Cu2HgSiSTe2Se (Cm) (+3.6% shear strain between [001] and [010]) was studied in PET-OMat-S (machine-learned potential) (remark: without LO-TO splitting), where its maximum zone-center phonon frequency (no LO-TO splitting) equals 441 cm⁻¹.
Within DFT-PBEsol, Zr2Ag3 intermetallic (P4/nmm, no. 129) (+1% (100) biaxial strain) (remark: without LO-TO splitting) is found to have a maximum zone-center phonon frequency (no LO-TO splitting) of 217 cm⁻¹.
Ta2O5 (C2/m) was studied in DFT-PBEsol (remark: without LO-TO splitting), where its maximum zone-center phonon frequency (no LO-TO splitting) equals 989 cm⁻¹.
magnesium gold germanide (Mg3Au3Ge) (R-3m, no. 166) was studied in DFT-HSE06 (remark: without LO-TO splitting), where its maximum zone-center phonon frequency (no LO-TO splitting) equals 283 cm⁻¹.
Within DFT-r2SCAN, InSn intermetallic (P4/mmm, no. 123) (remark: without LO-TO splitting) is found to have a maximum zone-center phonon frequency (no LO-TO splitting) of 81 cm⁻¹.
CaZnGa6 intermetallic (P4/mmm, no. 123) was studied in PET-OMat-S (machine-learned potential) (remark: without LO-TO splitting), where its maximum zone-center phonon frequency (no LO-TO splitting) equals 194 cm⁻¹.
Within PET-OMat-S (machine-learned potential), cadmium mercury telluride (CdHg3Te4) (I-42m, no. 121) (under +6.75% shear between [001] and [110]) (remark: without LO-TO splitting) is found to have a maximum zone-center phonon frequency (no LO-TO splitting) of 136 cm⁻¹.
Within DFT-PBEsol, calcium magnesium phosphide (CaMg2P2) (P-3m1, no. 164) (ε_[0001] = -2.4%, uniaxial) (remark: without LO-TO splitting) is found to have a maximum zone-center phonon frequency (no LO-TO splitting) of 326 cm⁻¹.
tungsten hydride (WH) (P63/mmc, no. 194) (biaxially strained by -4.5% in the (0001) plane, cell otherwise fixed) was studied in DFT-r2SCAN (remark: without LO-TO splitting), where its maximum zone-center phonon frequency (no LO-TO splitting) equals 1216 cm⁻¹.
vanadium tungsten nitride (VW2N3) (R32, no. 155) was studied in PET-MAD-S 1.6 (machine-learned potential) (remark: without LO-TO splitting), where its maximum zone-center phonon frequency (no LO-TO splitting) equals 555 cm⁻¹.
BaPdCdGa intermetallic (R3m, no. 160) (ε_[0001] = +2%, uniaxial) was studied in DFT-r2SCAN (remark: without LO-TO splitting), where its maximum zone-center phonon frequency (no LO-TO splitting) equals 170 cm⁻¹.
Within PET-MAD-S 1.6 (machine-learned potential), mercury cadmium selenide (HgCd4Se5) (R3m, no. 160) (remark: without LO-TO splitting) is found to have a maximum zone-center phonon frequency (no LO-TO splitting) of 195 cm⁻¹.
Mo3Ni (Pm-3n) (on the lattice of Ta3Ni) was studied in DFT-r2SCAN (remark: without LO-TO splitting), where its maximum zone-center phonon frequency (no LO-TO splitting) equals 177 cm⁻¹.
Within BEEF-vdW, barium lead nitride (BaPb2N2) (P-3m1, no. 164) (remark: without LO-TO splitting) is found to have a maximum zone-center phonon frequency (no LO-TO splitting) of 431 cm⁻¹.
Within r2SCAN+D3(BJ), ScHBr2 (P63/mmc, no. 194) (remark: without LO-TO splitting) is found to have a maximum zone-center phonon frequency (no LO-TO splitting) of 1074 cm⁻¹.
Within DFT (LDA), vanadium molybdenum nitride (V2MoN3) (R32, no. 155) (remark: without LO-TO splitting) is found to have a maximum zone-center phonon frequency (no LO-TO splitting) of 673 cm⁻¹.
Within PET-OMat-S+D3(BJ) (machine-learned potential), HgZn4Se2Te3 (R3m) (+1.2% uniaxial strain along [11-20]) (remark: without LO-TO splitting) is found to have a maximum zone-center phonon frequency (no LO-TO splitting) of 215 cm⁻¹.
Within DFT (LDA), hexagonal TiB2 (ε_[11-20] = -2.25%, uniaxial) (remark: without LO-TO splitting) is found to have a maximum zone-center phonon frequency (no LO-TO splitting) of 977 cm⁻¹.
Within DFT-r2SCAN, Fe3Si (Fm-3m) (remark: without LO-TO splitting) is found to have a maximum zone-center phonon frequency (no LO-TO splitting) of 346 cm⁻¹.
Within vdW-DF, aluminum sulfide (Al2S3) (C2/m, no. 12) (-3% (001) biaxial strain) (remark: without LO-TO splitting) is found to have a maximum zone-center phonon frequency (no LO-TO splitting) of 545 cm⁻¹.
cesium rubidium vanadium phosphide (CsRbV2P4) (F-43m, no. 216) was studied in DFT-PBEsol (remark: without LO-TO splitting), where its maximum zone-center phonon frequency (no LO-TO splitting) equals 522 cm⁻¹.
indium sulfide (InS) (Pnnm, no. 58) (+1% (001) biaxial strain) was studied in DFT-PBEsol (remark: without LO-TO splitting), where its maximum zone-center phonon frequency (no LO-TO splitting) equals 314 cm⁻¹. Measurements on unstrained InS (Pnnm) find a highest zone-centre phonon of 317.6 cm⁻¹ (single crystal, 300 K, Raman scattering).
CsLi5Bi2 intermetallic (P3m1, no. 156) was studied in PBEsol+D3(BJ) (remark: without LO-TO splitting), where its maximum zone-center phonon frequency (no LO-TO splitting) equals 458 cm⁻¹.
HfZrS2Se2 (Cm, no. 8) (ε_[010] = +2%, uniaxial) was studied in rVV10 (remark: without LO-TO splitting), where its maximum zone-center phonon frequency (no LO-TO splitting) equals 287 cm⁻¹.
W4AuSnC2 (P-6m2) was studied in PET-OMAD-S (machine-learned potential) (remark: without LO-TO splitting), where its maximum zone-center phonon frequency (no LO-TO splitting) equals 680 cm⁻¹.
Within DFT-PBEsol, ErMnCo4 intermetallic (F-43m, no. 216) (remark: without LO-TO splitting) is found to have a maximum zone-center phonon frequency (no LO-TO splitting) of 348 cm⁻¹.
Within DFT-PBEsol, ZnIn2S2Se2 (P1, no. 1) (P = 8 GPa) (remark: without LO-TO splitting) is found to have a maximum zone-center phonon frequency (no LO-TO splitting) of 348 cm⁻¹.
Within DFT-PBEsol, LaSbS2F2 (Pmn21) (remark: without LO-TO splitting) is found to have a maximum zone-center phonon frequency (no LO-TO splitting) of 361 cm⁻¹.
Li4SrSb2 (R-3m) was studied in DFT-HSE06 (remark: without LO-TO splitting), where its maximum zone-center phonon frequency (no LO-TO splitting) equals 388 cm⁻¹.
In2Al4Sb3As3 (P3m1, no. 156) was studied in DFT-PBEsol (remark: without LO-TO splitting), where its maximum zone-center phonon frequency (no LO-TO splitting) equals 334 cm⁻¹.
Within rVV10, Hg2Ga2S3Te (P3m1) (at 1 GPa) (remark: without LO-TO splitting) is found to have a maximum zone-center phonon frequency (no LO-TO splitting) of 220 cm⁻¹.
Ag2PbS3 (Cmc21) was studied in SevenNet-0 (machine-learned potential) (remark: without LO-TO splitting), where its maximum zone-center phonon frequency (no LO-TO splitting) equals 249 cm⁻¹.